Simulation summary

According to LDA, brannerite-type zinc metavanadate has a calculated smallest direct gap of 2.155 eV. As measured, it has a smallest direct gap of 2.6 eV (powder, diffuse reflectance).
According to LDA, VFe2Al [Fm-3m] (+1% biaxial strain in the (001) plane, other dimensions held) has a lowest optical phonon at the zone centre (negative if imaginary) of 229.0 cm⁻¹.
According to GGA-PBEsol, Sr₃Ga [P4/mmm] has a lowest optical phonon at the zone centre (negative if imaginary) of 52.92 cm⁻¹.
According to SCAN, CaCrO2 [P4/mmm] (remark: not the ground state; doubtful: it includes the strain energy of another functional's geometry) has a formation energy of -2.60 eV/atom.
At the GGA-PBEsol level, CaLu₂ZrO₆ [R3] shows a formation energy of -3.49 eV/atom.
At the rVV10 level, C8H8BrNO2 [P21] (+4.5% shear strain between [100] and [010]) (remark: doubtful: the cell isn't fully relaxed) shows a hole mass (harmonic mean over directions) of 8.413 m_e, an energy relative to the unstrained cell of 0.422 meV/atom and a shear stress of 0.288 GPa.
At the HSE12s level, La₄BiTe₃ [Cmmm] shows a calculated band gap of 0.00 eV.
At the GW (G0W0@PBE) level, CaZn₂O₃ [P3m1] (at 3 GPa) shows a calculated band gap of 2.40 eV.